When the (100) surface of ordered Sn₀.₅Ge₀.₂₅Si₀.₂₅O₂ (Imm2) (9.7 Å film) is calculated with HSE06, the conduction band minimum below the vacuum level is 5.2 eV.

We ran mBEEF on the (10-11) surface of Ag₂ZrCl₆ (R-3) (10.9 Å film) and found that its conduction band minimum below the vacuum level is 4.5 eV.

We ran GGA-PBEsol on the Br_I defect in a sheet of AcPtI (25% Br) (remark: doubtful) and found that its conduction band minimum below the vacuum level is 3.9 eV.

We ran r²SCAN on the (100) surface of KSnH (Ama2) (11.7 Å film) and found that its conduction band minimum below the vacuum level is 2.6 eV.

We ran WC on the (001) surface of AlP (P4₂/mnm) (15.6 Å film) and found that its conduction band minimum below the vacuum level is 3.9 eV.

We ran LDA on a 2D slab of Na₂ZrCl₆ (R-3) (4 layers) and found that its conduction band minimum below the vacuum level is 4.6 eV.

We ran r²SCAN on the (001) surface of triclinic TlSbS₂ (11.2 Å film) and found that its conduction band minimum below the vacuum level is 3.6 eV.

When the (001) surface of Ba₂Ag₂S₂Se (C2/m) (5.9 Å film) is calculated with r²SCAN, the conduction band minimum below the vacuum level is 2.3 eV.

We ran EV93 on the (10-10) surface of MgCd3Zn2S6 (P31m) (6.0 Å film) and found that its conduction band minimum below the vacuum level is 3.2 eV.

When a 2D slab of GeI₂ (P6₃mc) (1 layer) is calculated with LDA, the conduction band minimum below the vacuum level is 3.8 eV.

We ran GGA-PBEsol on a (100) film of SrZnAsF (about 8 Å thick, with Bi for the outermost As) and found that its conduction band minimum below the vacuum level is 2.8 eV.

We ran vdW-DF2 on the (11-20) surface of Cd3Hg2S2Te3 (R3m) (4.4 Å film) and found that its conduction band minimum below the vacuum level is 3.6 eV.

When a 2D slab of MgTeMoO₆ (P2₁2₁2) (1 layer) is calculated with EV93, the conduction band minimum below the vacuum level is 4.2 eV.

We ran LDA on a 2D slab of PbBi₂S₄ (R-3m) (2 layers) and found that its conduction band minimum below the vacuum level is 5.5 eV.

When the (100) surface of BaZnTiSe₄ (P4/nbm) (12.2 Å film) is calculated with LDA, the conduction band minimum below the vacuum level is 4.5 eV.

When the (100) surface of NiAlNO (P4/nmm) (5.3 Å film) is calculated with HSE06 (remark: doubtful), the conduction band minimum below the vacuum level is 3.2 eV.

When the (010) surface of MgSnZn₂O₄ (Cm) (5.0 Å film) is calculated with HSE12, the conduction band minimum below the vacuum level is 2.1 eV.

We ran GGA-PBEsol on the (10-11) surface of ilmenite-type NaMnCl₃ (5.4 Å film) and found that its conduction band minimum below the vacuum level is 3.4 eV.

We ran HISS on the V_H× defect in a sheet of H₃OBr (35-atom cell) (remark: doubtful) and found that its conduction band minimum below the vacuum level is 5.8 eV.

We ran HSE06 on the (101) surface of MgGa₂Te₄ (I-42m) (5.4 Å film) and found that its conduction band minimum below the vacuum level is 3.9 eV.

When the (001) surface of SrHN (Cmcm) (10.8 Å film) is calculated with HSE06, the conduction band minimum below the vacuum level is 1.1 eV.

We ran LDA on the (11-20) surface of ZnO (R3m) (6.4 Å film) and found that its conduction band minimum below the vacuum level is 4.3 eV. Measurements on ZnO (P63mc) find an electron affinity of 4.38 eV ((11-20) face).

When the (100) surface of ordered GaP₀.₈As₀.₂ (I-4m2) (3.9 Å film) is calculated with r²SCAN, the conduction band minimum below the vacuum level is 3.6 eV.

We ran WC on the (100) surface of BeCN₂ (I-4m2) (14.8 Å film) and found that its conduction band minimum below the vacuum level is 2.3 eV.